Task: estimate the PBEsol result for beta-strontium carbodiimide.
Answer: volume per atom 16.8 Å³ per atom
In the lab, it shows a volume of 17.12 Å³/atom (293 K, diffraction).

Task: estimate the r²SCAN result for Bi2TeS in R3m.
Answer: volume per atom 28.8 Å³ per atom

Q: What does r2SCAN+rVV10+SOC give for niobium(IV) fluoride (NbF₄) in I4/mmm (-1% uniaxial strain parallel to [100])?
A: The volume per atom is 12.8 Å³ per atom.

Q: What does PET-MAD-S 1.6 (machine-learned potential) give for PdAu₂Sn₄ in R3̄m (+2% uniaxial strain parallel to [0001])?
A: The volume per atom is 23.2 Å³ per atom.

Q: What does r2SCAN+rVV10 give for LaCo2GeSi in I4mm?
A: The volume per atom is 16.3 Å³ per atom.

Task: estimate the r²SCAN result for LaPdIn2Si in Imm2.
Answer: volume per atom 22.2 Å³ per atom

Q: What does PBEsol give for cesium hexachlorozirconate (Cs₂ZrCl₆) in P3̄m1 (+1% uniaxial strain parallel to [11̄00])?
A: The volume per atom is 30.3 Å³ per atom.
In experiments on unstrained Cs2ZrCl6 (Fm-3m), the volume is 31.31 Å³/atom (diffraction).

Q: What does PBEsol give for CdSbP in C2 (+1.5% uniaxial strain parallel to [100])?
A: The volume per atom is 25.9 Å³ per atom.

Q: What does MACE-MPA-0+D3(BJ) (machine-learned potential) give for YPSe₄ in P1̄ (at 1.5 gigapascals)?
A: The volume per atom is 24.3 Å³ per atom.

Task: estimate the EAM (force field) result for NiPt₃Al in Cm.
Answer: volume per atom 14.1 Å³ per atom

Task: estimate the LDA result for Hg₂Zn₂S₃Se in P3m1.
Answer: volume per atom 22.0 Å³ per atom

Q: What does r2SCAN+rVV10 give for NiC₂N₂SeS in Cm?
A: The volume per atom is 16.5 Å³ per atom.

Q: What does r2SCAN+SOC give for Ti4Zn in I4/mmm?
A: The volume per atom is 16.6 Å³ per atom.

Task: estimate the r²SCAN result for IrPdCuGa in F4̄3m.
Answer: volume per atom 13.5 Å³ per atom

Q: What does r2SCAN-L give for CsAgC2 in P42/mmc?
A: The volume per atom is 29.9 Å³ per atom.

Task: estimate the r2SCAN+SOC result for Sr2Au2ZnSi5 in Amm2 (+1% uniaxial strain along [100]).
Answer: volume per atom 19.7 Å³ per atom